orthorhombic CsTlOF₂ (space group Cmc2₁)
functional: DFT-HSE06
computed band gap: 3.66 eV

orthorhombic RbHfO₂F (space group Pmma)
functional: DFT-HSE06
computed band gap: 5.65 eV

CaMnZnSb2 (space group P-3m1)
functional: DFT-r2SCAN
computed band gap: 0.00 eV

tetragonal CaNiSi (space group P4/nmm)
functional: DFT-r2SCAN
computed band gap: 0.00 eV

rhombohedral Ca₂PCl (space group R3̄m)
functional: DFT-HSE06
computed band gap: 2.22 eV

monoclinic barium metaborate (BaB₂O₄) (space group P2₁/c)
functional: DD-r2SCANH with spin-orbit coupling
computed band gap: 9.13 eV
experimental value: BaB2O4 (β, R3c): band gap = 6.2 eV (single crystal, 298 K, direct)

hexagonal BaSr₂Cu₃P₃ (space group P6̄2m)
functional: DFT-HSE06
computed band gap: 0.15 eV

tetragonal ordered Mg₀.₅Zn₀.₅Po (space group I4̄2d)
functional: r2SCANh
computed band gap: 1.38 eV

rhombohedral ordered SrSe₀.₅S₀.₅ (space group R3̄m)
functional: HSEsol
computed band gap: 3.01 eV

monoclinic NaAlV₃O₈ (space group Cm)
functional: r2SCAN+U
computed band gap: 0.91 eV

rhombohedral MgPtO₃ (space group R3̄)
functional: evGW0
computed band gap: 4.12 eV

VW2C3 (space group R-3m)
functional: DFT-r2SCAN
computed band gap: 0.00 eV

NaAuSe (space group Cmme), no spin
functional: r2SCAN+rVV10
computed band gap: 2.20 eV

orthorhombic Cs₃Er₂Sb₃ (space group Cmcm)
functional: DD-r2SCANH
remark: 4f levels left out
computed band gap: 1.59 eV

monoclinic HfNiBC (space group Pm)
functional: DFT-r2SCAN
computed band gap: 0.00 eV

SrMgC4 (space group P42/nnm)
functional: DD-RSH-CAM with spin-orbit coupling
computed band gap: 6.17 eV

TiGe2O6 (space group P42/mnm)
functional: DFT-HSE06
computed band gap: 3.27 eV

tetragonal RbTlO₂ (space group I4̄2d)
functional: DFT-HSE06
computed band gap: 1.70 eV

trigonal AuScP₂Se₆ (space group P3̄1c), start: r²SCAN
functional: GW (G0W0 from r2SCAN)
computed band gap: 2.11 eV

elpasolite caesium lithium yttrium chloride (space group Fm3̄m)
functional: DFT-HSE06
computed band gap: 6.33 eV
experimental value: band gap = 7.5 eV (estimate from optical spectroscopy)

orthorhombic La₂InSn₂ (space group Pbam)
functional: DFT-r2SCAN
computed band gap: 0.00 eV

Li3AlP2 (space group Ibam)
functional: DFT-HSE06
computed band gap: 2.41 eV
experimental value: Li3AlP2 (orthorhombic, Cmce): band gap = 2.75 eV (approximate value)

rhombohedral cadmium hexacyanoosmate(II) (Cd₂Os(CN)₆) (space group R3̄)
functional: DFT-r2SCAN
computed band gap: 3.92 eV

RbLiSi2O5 (space group P21)
functional: DD-r2SCANH with spin-orbit coupling
computed band gap: 9.12 eV

rhombohedral RbSbTe₂ (space group R3̄m)
functional: r2SCAN+rVV10
computed band gap: 0.95 eV

trigonal Ba₂SrAu₂Pb (space group P3̄m1)
functional: DFT-PBE
computed band gap: 0.00 eV

hexagonal RbAcS₂ (space group P6₃mc)
functional: DFT-HSE06
computed band gap: 3.90 eV

tetragonal Rb₂AuI₇ (space group I4/mmm)
functional: DFT-HSE06
computed band gap: 1.22 eV

Lu3GaO6 (space group R-3)
functional: DFT-HSE06
computed band gap: 5.59 eV

rock-salt uranium(III) nitride, spin-restricted
functional: DFT-r2SCAN
computed band gap: 0.00 eV
experimental value: UN (Fm-3m): band gap = 0 eV (a metal, no gap)

tetragonal Ba₂CoSbO₆ (space group P4mm)
functional: DFT-HSE06
computed band gap: 3.12 eV

cubic rubidium hexafluorotantalate(V) (RbTaF₆) (space group Fm3̄m)
functional: DFT-HSE06
computed band gap: 8.79 eV